First-principles data

| Formula | Symmetry | Case | expt. | Method | Remark | Result |
|---|---|---|---|---|---|---|
| MgIr3 | I4/mmm, no. 139 | neutral Ir vacancy (site 1 of 2), 32-atom cell, Ir-rich | - | r2SCAN+SOC | doubtful: it includes the strain energy of another functional's geometry | defect formation enthalpy ΔH_f 2.1 eV |
| Pd2AuAg2In2 | C2/m, no. 12 | neutral Pd-on-Au antisite defect, 28-atom cell | - | vdW-DF3-opt1 | - | density of states N(E) averaged over approximately E_F ± 0.4 eV 0.345 states/eV per atom |
| ZrTiGe2O8 | Cm, no. 8 | neutral Ge vacancy (6-fold site), 36-atom cell | - | PBEsol | - | net spin magnetisation per cell 4 Bohr magnetons |
| wurtzite CdS | P63mc | - | band gap 2.44 eV (hexagonal (wurtzite), powder, UV-Vis diffuse reflectance) | HSE06 | - | calculated width of the largest electronic gap close to E_F 2.182 eV; calculated electronic gap between occupied and empty levels 2.182 eV |
| Mn3Ga | - | (10-10) thin film, about 9 Å thick, with Al for the outermost Ga | - | HSE06 | doubtful: the result may owe much to the strain of another method's geometry | work function 4.5 eV |
| Sc2Pt3Al | R-3m, no. 166 | neutral Al-on-Pt antisite defect, 24-atom cell | - | MS0 | - | density of states N(E) averaged over approximately E_F ± 0.4 eV 0.481 states/eV per atom |
| delta′-NbN | P6_3/mmc, no. 194 | Sb replacing Nb, 1 in 18 | - | HSE06 | - | density of states N(E) averaged over approximately E_F ± 0.4 eV 0.150 states/eV per atom |
| Sc6RuTe2 | P31m, no. 157 | P replacing Te, 1 in 6 | - | PBEsol | - | density of states N(E) averaged over approximately E_F ± 0.4 eV 0.943 states/eV per atom |